First-principles data

At the PBE+D3(BJ) level, emplectite (CuBiS2) shows an E_form of -0.37 eV atom⁻¹. When it is measured, the formation enthalpy is -138.2 kJ/mol (298 K, EMF).

According to r2SCAN meta-GGA, FeB-type TiSi [Pnma] has an electronic density of states near the Fermi level (within about 0.2 eV) of 0.260 states/eV per atom.

According to DFT (PBEsol), silver aluminum oxide (AgAlO2) [No. 33] (+2.4% biaxial strain in the (010) plane, other dimensions held) has a lowest zone-centre optic mode frequency (negative when imaginary) of 41.21 cm⁻¹.

According to MACE-MPA-0+D3(BJ) (machine-learned potential), MoWSe4 [No. 164] (+2.4% uniaxial strain along [11-20], other dimensions held) has an energy relative to the unstrained structure of 6.366 meV atom⁻¹ and a uniaxial stress σ (positive in tension) of 3.963 GPa.

At the DFT (PBE) level, Cd5STe4 [No. 139] shows an E_form of -0.29 eV atom⁻¹.

At the GFN1-xTB (tight binding) level, 3R-molybdenum diselenide (remark: doubtful: it relaxed to a cell whose proportions differ from the given one's by over 8%) shows an electron band mass of 0.93 m_0. Experimentally, MoSe2 (1H monolayer, P63/mmc) has an electron mass of 0.8 m_e (monolayer, temperature dependence of Shubnikov-de Haas oscillation amplitude).

At the r²SCAN+rVV10 level, CSi3 [No. 160] shows an electronic density of states near the Fermi level (within about 0.2 eV) of 0.156 states/eV per atom and an average Fermi velocity of 6.728 10⁵ m/s.

At the r2SCAN meta-GGA level, Nb3WO8 [No. 65] (at 9 GPa) shows a longest W–X distance (X = first-shell neighbor) of 2.017 Å and a relative change in volume ΔV/V0 of -3.187 %.

At the r2SCAN meta-GGA level, Al2Cu [P4/mmm] shows a volume of 16.0 Å³/atom. Measurements on Al2Cu (I4/mcm) find a volume of 14.96 Å³/atom (diffraction).

At the DFT (PBE) level, Li2CaSi [Fm-3m] shows a unit cell dimension a of 6.578 Å, a density ρ of 1.915 g cm⁻³ and a nearest-neighbor distance averaged over all atoms of 2.848 Å.

According to WC, cubic cesium lead trifluoride (+1% biaxial strain in the (001) plane) has a calculated minimum direct band gap of 2.793 eV.

According to PBE+D3(BJ), Ta2SSe3 [No. 160] (+3% biaxial strain in the (0001) plane) has a lattice strain perpendicular to the (0001) planes of -1.439 %.

According to DFT (PBEsol), ZrHfO4 [No. 119] has an electron band mass of 0.63 m_0.

According to DFT (PBE), Ni4Si3Ge [No. 6] (-1.2% biaxial strain in the (010) plane) has a volume of 12.6 Å³/atom.

According to DFT (PBEsol), CoZnTe2 [No. 160] (+3% uniaxial strain along [1-100]) has a calculated Eg of 0.00 eV.

According to DFT-LDA, Fe2SSe [No. 187] (at 2 GPa) has a calculated Eg of 0.00 eV.

At the DFT-LDA level, manganese monosulfide (MnS) [No. 119] shows a volume of 18.1 Å³/atom. When MnS (F-43m) is measured, the volume is 21.95 Å³/atom (diffraction).

At the DFT (PBE) level, Ge2ScGa3S8 [No. 21] shows an E_form of -0.57 eV atom⁻¹.

At the r2SCAN meta-GGA level, B33 ZrNi (-0.8% biaxial strain in the (001) plane) shows a calculated Eg of 0.00 eV. In the lab, unstrained ZrNi (CrB type, Cmcm) shows a band gap of 0 eV (a metal, no gap).

According to vdW-DF-C09, WV3O8 [C2/m] has a calculated Eg of 0.00 eV.

At the PBE+U level, K3Mn2O2F7 [No. 15] shows a unit cell dimension a of 5.902 Å, a lattice parameter b of 10.05 Å, a unit cell dimension c of 14.74 Å and an interaxial angle β in the conventional cell of 91.30 °.

According to DFT (PBE), Hf2ZrTiN4 [Cm] (-0.8% biaxial strain in the (001) plane) has a longest Zr–X distance (X = first-shell neighbor) of 2.334 Å and a lattice strain perpendicular to the (001) planes of 0.548 %.

At the r2SCAN meta-GGA level, ZnCdIn4Se8 [C2] (+1% uniaxial strain along [001], other dimensions held) shows an electron band mass of 0.15 m_0.

According to revPBE, LaBiAl2O6 [R32] has an electron band mass of 0.34 m_0.